Crystal; Space group; Case; Method; Remark; Result; measured
Cd3SSeTe(100) slab; Imm2; d_slab = 6.6 Å; DFT (PBE); -; valence band maximum below the vacuum level 5.4 eV; -
marcasite-type FeP2; Pnnm; (010) surface, 16.9 Å film; HSEsol; doubtful; E_vac − E_CBM 4.9 eV; -
NaCl-type stannous selenide; -; O_{i}⁰, 32-atom supercell, referenced to the pure elements; DFT (PBEsol); doubtful; formation energy -1.1 eV; -
ordered W0.5Mo0.5N; Pmc2_1; -; DFT (PBEsol); -; "N(E) within ~0.4 eV of EF 0.408 states/eV per atom; Hill-averaged shear modulus GH 233.0 GPa; Young's modulus (Voigt–Reuss–Hill average) 580.5 GPa; Poisson's ratio νH in the Hill approximation 0.245"; -
Ag3Pd; Pm-3m; -; MACE-MPA-0 (machine-learned potential); -; atomic volume 17 Å3/atom; -
CdPd7Si4; Cm; two widely spaced dopants; r2SCAN meta-GGA; doubtful: the cells may differ in a second way, such as a distortion that only some of them made, so their differences needn't come from the stated change; "N(E) within ~0.4 eV of EF 0.295 states/eV per atom; pair interaction energy (negative = attractive) -1.009 eV"; -
B2NP(11-20) slab; P3m1; d_slab = 7.2 Å; DFT (PBE); -; theoretical minimum direct band gap 1.260 eV; -
BaNCSCl(010) slab; P2_1/m; d_slab = 4.6 Å; optB86b-vdW; -; E_vac − E_CBM 2.4 eV; -
Zr2CO(110) slab; P4/mmm; d_slab = 4.6 Å; r2SCAN meta-GGA; -; work function φ 2.4 eV; -
CuGaSSe(11-20) slab; P3m1; d_slab = 5.9 Å; DFT (PBE); -; "average nearest-neighbour interatomic distance 2.326 Å; film thickness t from the outermost nuclear positions 4.636 Å; min. internuclear distance 2.261 Å"; -
osmium; P6_3/mmc; Co_{Os}, 1 of 36 replaced; RPBE; -; N(E) within ~0.4 eV of EF 0.640 states/eV per atom; -
CrPAs; C2/m; -; DFT (PBEsol); -; ΔHf -0.4 eV atom⁻¹; -
Ba2Ta2O7; Imma; -; WC; -; "theoretical largest Eg near the Fermi energy 2.830 eV; theoretical energy gap between occupied and unoccupied states 2.830 eV"; -
SrAg4Sb2; R-3m; Se substituting for Sb, 1 in 8; DFT (PBEsol); -; N(E) within ~0.4 eV of EF 0.210 states/eV per atom; -
ordered GaTe0.5Se0.5; Cm; -; MACE-MPA-0+D3(BJ) (machine-learned potential); -; bulk modulus 29 GPa; -
SnPbZrTiO6; Imm2; -; DFT (PBEsol); -; ΔHf -2.5 eV atom⁻¹; -
Li6VBr4Cl4; I4/mmm; -; r2SCAN meta-GGA; -; ΔHf -1.9 eV atom⁻¹; -
SrMn2P2(11-20) slab; P-3m1; d_slab = 7.5 Å; r2SCAN meta-GGA; -; net spin moment 1.3 μB/atom; -
Ta2W3Ge5Si5; Cm; V_{Si}⁰ (next to 3 Ge, 2 Si, 1 Ta and 4 W), 45-atom supercell, referenced to the pure elements; r2SCAN meta-GGA; -; formation energy 2.1 eV; -
Ta2VB6; R-3m; neutral Ta-on-V antisite, 36-atom cell, from the pure elements; MACE-MPA-0 (machine-learned potential); -; formation energy 0.1 eV; -
Hf2TiC3; P-3m1; Zr substituting for Ti, 1 in 4; DFT (PBEsol); -; substitution energy 0.0 eV; -
TaMo4; R-3m; -; SCAN; -; N(E) within ~0.2 eV of EF 0.450 states/eV per atom; -
MgCdZn2O4; P3m1; -; SevenNet-l3i5 (machine-learned potential); -; bulk modulus 115 GPa; -
WP2; Cmc21; -; DFT (PBE); -; "lattice constant a 3.188 Å; cell parameter along the b axis 11.22 Å; unit cell dimension c 5.009 Å; mass density 9.112 g/cm3; average nearest-neighbour interatomic distance 2.282 Å; min. internuclear distance 2.175 Å"; a = 3.164, c = 4.98 Å (orthorhombic Cmc2_1, powder X-ray diffraction, on the paper's own axes), density 9.17 g/cm³ (MoP2 type)